First-principles data

| formula | symmetry | theory | result | experiment |
|---|---|---|---|---|
| hexagonal antiperovskite Ba3SbN | - | GW (G₀W₀@r2SCAN) | computed least direct gap 1.50 eV; quasiparticle weight at valence top 0.73; quasiparticle weight at conduction bottom 0.78; computed band gap with spin-orbit coupling 1.41 eV; computed least direct gap with spin-orbit coupling 1.41 eV | - |
| cubic zirconium tin oxide (Zr3SnO8) | P-43m, No. 215 | HSE06 | computed least direct gap 5.82 eV; computed band gap with spin-orbit coupling 5.77 eV; computed least direct gap with spin-orbit coupling 5.82 eV | - |
| rhombohedral CsSbO3 | R-3, No. 148 | HSE06 | computed least direct gap 4.59 eV; computed band gap with spin-orbit coupling 4.39 eV; computed least direct gap with spin-orbit coupling 4.56 eV | - |
| monoclinic calcium magnesium rhodium oxide (Ca2MgRhO6) | P21/c, No. 14 | HSE06 | computed least direct gap 1.35 eV | - |
| TlBaPuCl6 | P-31c | HSE06 | computed least direct gap 3.59 eV | - |
| tetragonal niobium vanadium oxide (NbVO4) | I41/a, No. 88 | HSE06 | computed least direct gap 2.78 eV | - |
| orthorhombic barium yttrium vanadium oxide (BaYVO4) | Pnma, No. 62 | r2SCAN+U | computed least direct gap 1.28 eV | - |
| monoclinic K2PtI4Cl2 | C2/m, No. 12 | HSE06 | computed least direct gap 1.55 eV; computed band gap with spin-orbit coupling 1.26 eV; computed least direct gap with spin-orbit coupling 1.54 eV | - |
| orthorhombic ordered Ba0.5Ca0.5O | Pnma, No. 62 | HSE06 | computed least direct gap 4.27 eV; computed band gap with spin-orbit coupling 4.27 eV | - |
| orthorhombic AgSeH | Aem2, No. 39 | HSE06 | computed least direct gap 2.38 eV; computed band gap with spin-orbit coupling 1.73 eV | - |
| triclinic indium gallium chloride (In2GaCl3) | P-1, No. 2 | HSE06 | computed least direct gap 1.74 eV; computed band gap with spin-orbit coupling 1.60 eV | - |
| monoclinic C10H6F4O4 | P21/c, No. 14 | r2SCAN+rVV10 | computed least direct gap 3.16 eV | - |
| C14H10Cl4Fe2N8 | P21/c | HSE06 | computed least direct gap 2.96 eV | - |
| cubic europium ruthenium hydride (Eu2RuH6) | Fm-3m, No. 225 | r2SCAN | computed least direct gap 0.15 eV | - |
| K2TaI2Br4 | P-1 | r2SCAN+rVV10 | computed least direct gap 0.54 eV; computed band gap with spin-orbit coupling 0.37 eV | - |
| LiN3O4·2H2O | C2/c | HSE06 | computed least direct gap 4.77 eV; computed band gap with spin-orbit coupling 4.76 eV | - |
| orthorhombic Na2AgPS4 | Pmn21, No. 31 | HSE06 | computed least direct gap 3.04 eV; computed band gap with spin-orbit coupling 3.03 eV | - |
| collinsite (Ca2Mg(PO4)2·2H2O) | - | GW (G₀W₀@r2SCAN) | computed least direct gap 9.15 eV; quasiparticle weight at valence top 0.81; quasiparticle weight at conduction bottom 0.87 | - |
| C15H15F3N2O2S | P-1 | HSE06 | computed least direct gap 3.85 eV; computed band gap with spin-orbit coupling 3.76 eV | - |
| triclinic AuS2Cl2 | P-1, No. 2 | HSE06 | computed least direct gap 1.55 eV; computed band gap with spin-orbit coupling 1.50 eV; computed least direct gap with spin-orbit coupling 1.57 eV | - |
| Na2Ca3Br8 | C2/m | HSE06 | computed least direct gap 5.78 eV; computed band gap with spin-orbit coupling 5.65 eV; computed least direct gap with spin-orbit coupling 5.65 eV | - |
| monoclinic KSr2SbCl8 | P2/m, No. 10 | HSE06 | computed least direct gap 3.92 eV; computed band gap with spin-orbit coupling 3.79 eV; computed least direct gap with spin-orbit coupling 3.79 eV | - |
| cubic V2SiO4 | Fd-3m, No. 227 | HSE06 | computed least direct gap 3.08 eV | - |
| hexagonal ZrSeS | P63mc, No. 186 | HSE06 | computed least direct gap 2.02 eV; computed band gap with spin-orbit coupling 1.27 eV; computed least direct gap with spin-orbit coupling 1.88 eV | ZrSeS (alloy, P-3m1): band gap = 1.32 eV (optical absorption) |